First-principles data

Task: estimate the PBEsol result for zincblende ZnS [F-43m] (-1.2% biaxial strain parallel to (001)) (remark: without LO-TO splitting).
Answer: highest phonon wavenumber at q = 0 (without LO–TO splitting) 287 cm^-1
In the lab, unstrained ZnS (F-43m) shows a highest zone-centre phonon of 277.5 cm⁻¹ (16 K, Raman scattering).

Q: What does EAM (force field) give for Co3Pb2 [R-3m] (remark: doubtful: it relaxed to a cell whose proportions differ from the given one's by over 8%; without LO-TO splitting)?
A: The highest phonon wavenumber at q = 0 (without LO–TO splitting) is 242 cm^-1.